First-principles data

1. MoPt3Si4 (space group Pnma): a learned potential, Reuss's bound at 300 K, on a structure that the potential relaxed and DFT didn't KR (300 K, MLIP) 204.6 GPa
2. cubic W7Mo24Pt (space group Fm-3m, #225): a learned potential, Reuss's bound at 300 K, on a structure that the potential relaxed and DFT didn't KR (300 K, MLIP) 273.6 GPa
3. calcite-type AlBO3 (space group R-3c): a learned potential, Reuss's bound at 300 K, on a structure that the potential relaxed and DFT didn't KR (300 K, MLIP) 218.2 GPa; vs lab value: bulk modulus = 207.2 GPa (synchrotron powder XRD in a diamond anvil cell at room temperature)
4. orthorhombic Sc4As3Se (space group Cmmm, #65): a learned potential, Reuss's bound at 300 K, on a structure that the potential relaxed and DFT didn't KR (300 K, MLIP) 92.4 GPa